First-principles data

r2SCAN run on InBF₄ [Pnma, orthorhombic] finished: high-frequency dielectric constant ε_∞ (r2SCAN) = 2.56
r2SCAN run on 6H-SiC(202̄1) surface [P6₃mc, hexagonal] (remark: may be polar) finished: E_surf = 3.57 J m⁻² [experimental value: SiC (phase not stated): mean surface energy = 2.8 J/m² (ceramic)]
r2SCAN run on Ba₂CuWO₆ [I4/mmm, tetragonal] finished: G = 64 GPa, Young's modulus = 165 GPa
r2SCAN run on CoNi3Si4 [Pm], (011) surface (remark: on the first side of (011), with the saddle 0.24 eV below the gas) finished: r2SCAN NH₃(g) dissociative chemisorption barrier = 0.00 eV
r2SCAN run on NaBiTe2 [I41/amd] finished: D_calc = 6.23 g/cc, energy of cohesion = 2.57 eV/atom
r2SCAN run on NbPt₃ [I4/mmm, tetragonal] finished: V/N = 15.6 Å^3/atom [experimental value: NbPt3 (P21/m): volume = 15.35 Å³/atom (diffraction)]
a search for hops corrected in HSE06 (with a learned potential, which alone relaxed some or all structures) run on Sr₃Ga₄O₉ [P1̄, triclinic], ion: Cu, by: interstitial, directions: 1 finished: HSE06 diffusion barrier for interstitial copper along the most favourable path = 1.182 eV
r2SCAN run on Al₂GeSe(2 1 1) surface [I4̄2d, tetragonal] finished: E_surf = 0.80 J m⁻²
r2SCAN+rVV10, against HSE06's band edges run on Mg₃HgTe₄ [P4̄3m, cubic], As_{Te} center finished: acceptor level above the VBM = 0.61 eV, trap depth of the deepest defect level, relative to the nearest band edge = 0.61 eV, peak emission energy E_em of the defect = 1.01 eV, classical carrier capture barrier ΔE_b = 0.69 eV
the study of doping limits (r2SCAN+rVV10, against HSE06's band edges) run on In₅SnSb₃Te [C222₁, orthorhombic] finished: VBM-referenced Fermi energy at the hole-doping limit = 0.27 eV, n-type doping limit below the CBM = -0.15 eV, lower of the n-type and p-type doping limits = -0.15 eV
PBEsol run on NiRh3 [I4/mmm], elements: metals finished: lowest energy change on exchanging the positions of two dissimilar atoms = -0.02 eV
r2SCAN+rVV10 run on Th₃RuI₃ [P2₁/m, monoclinic] finished: V/N = 34.4 Å^3/atom
r2SCAN run on Ag₂HgSiS₄ [I4̄2m, tetragonal] finished: heat of formation = -0.41 eV/atom
G0W0 with spin-orbit coupling run on SiSe [Pnma] finished: computed bandgap energy = 0.57 eV
r2SCAN run on Th₂SbP [R3̄m, rhombohedral] finished: net magnetic moment μ = 0.00 μB per atom
r2SCAN run on Pr₂Mn₄Co₁₃ [R3m, rhombohedral], without spin polarization finished: D_calc = 9.03 g/cc, DOS(E_F) = 1.61 per eV per atom